Calculated properties

| formula | space group | case | theory | result | measured |
|---|---|---|---|---|---|
| Sb2O5 | C2/c | - | HSEsol | lattice constant a 12.581 Å; lattice constant b 4.755 Å; lattice constant c 5.403 Å; cell angle β 103.82 degrees | a = 12.65, b = 4.78, c = 5.42 Å (powder, X-ray diffraction, on the paper's own axes) |
| TaCl5 | C2/m | - | LAK | energy of formation -1.7 eV per atom | formation enthalpy -205.2 kcal/mol (298 K) |
| Sr(OH)2 | Pnma | - | LDA | lattice constant a 9.594 Å; lattice constant b 3.805 Å; lattice constant c 5.821 Å | - |
| NaCl-type YSb | - | - | HSE06+D3 | volume 28 Å³ per atom | volume 29.28 Å³/atom (diffraction) |
| Mn3Sn | P63/mmc | - | vdW-DF2 | volume 16 Å³ per atom | volume 15.77 Å³/atom (diffraction) |
| trirutile NiTa2O6 | - | r2SCAN+U relaxed structure | mTASK | computed band gap 3.3 eV | - |
| rock-salt RbCl | Fm-3m | - | HSE06 | highest phonon at Γ with LO-TO splitting 166 cm⁻¹; LO phonon at Γ 166 cm⁻¹ | zone-centre LO phonon 173 cm⁻¹ (NaCl structure, 80 K, inelastic neutron scattering) |
| VCo3 | P63/mmc | - | PET-OMATPES (a learned potential that was trained on r²SCAN), at its own relaxed structure and not DFT's | energy of formation 0.0 eV per atom | - |
| rhombohedral B4C | R-3m | on the r2SCAN structure | RPA | cohesive energy 5.95 eV per atom | cohesive energy 6.36 eV per atom (rhombohedral, atomization energy from thermochemical data at 298 K) |
| cubic ThO2 | - | - | HSE06+D3 | elastic constant C33 395 GPa; elastic constant C44 85.3 GPa; elastic constant C66 85.3 GPa | C44 79.7 GPa (fluorite, single crystal) |
| monticellite (CaMgSiO4) | - | - | vdW-DF-cx | computed least direct gap 4.80 eV | - |
| NiCr2O4 | Fd-3m | - | PBE | spin moment of Ni 1.27 μB; spin moment of Cr 2.29 μB | NiCr2O4 (Fddd): ordered moment 1.83 μB (for Ni, 2 K, neutron powder diffraction), ordered moment 1.49 μB (for Cr, 2 K, neutron powder diffraction) |
| red bronze KMo3O9 | - | r2SCAN+U relaxed structure | HSE06 | computed band gap 1.1 eV | - |
| Cr2N | P-31m | - | LAK | volume 11 Å³ per atom | volume 9.97 Å³/atom (diffraction) |
| scheelite-type BaMoO4 | I41/a | on the r2SCAN structure | G0W0 and the Bethe-Salpeter equation, for the lowest exciton, which may be dark or indirect | computed optical gap 4.53 eV | optical gap 4.47 eV (scheelite, powder, ball-milled 30 min at 850 rpm, crystallite size 27 nm, UV-Vis absorption) |
| TiP-type MoC | - | - | PBEsol | lattice constant a 2.979 Å; lattice constant c 10.664 Å | a = 2.932, c = 10.97 Å (γ', TiAs type, 298 K) |